Computed values

tetragonal GaZn2AgO4 [I-42m] / hybrid DFT (HSE06) / calculated Eg 1.63 eV
CaPb3Se4 [Cmmm] / r2SCAN+rVV10 / calculated Eg 0.82 eV
rhombohedral ZnMgTeSe [R3m] / hybrid DFT (HSE06) / calculated Eg 2.45 eV
monoclinic SnAg3Te3 [P21/c] / hybrid DFT (HSE06) / calculated Eg 0.86 eV
tetragonal TlS [I4/mcm] / r2SCAN+rVV10 / calculated Eg 0.60 eV; vs experiment: band gap 0.9 eV
chalcopyrite InAgTe2 / hybrid DFT (HSE06) / calculated Eg 0.99 eV; vs experiment: band gap 1.04 eV
ScAsTe [Pnma] / hybrid DFT (HSE06) / calculated Eg 0.51 eV
B8 BaO / r2SCAN0 / calculated Eg 4.80 eV; vs experiment: BaO (Fm-3m): band gap 4.2 eV (single crystal)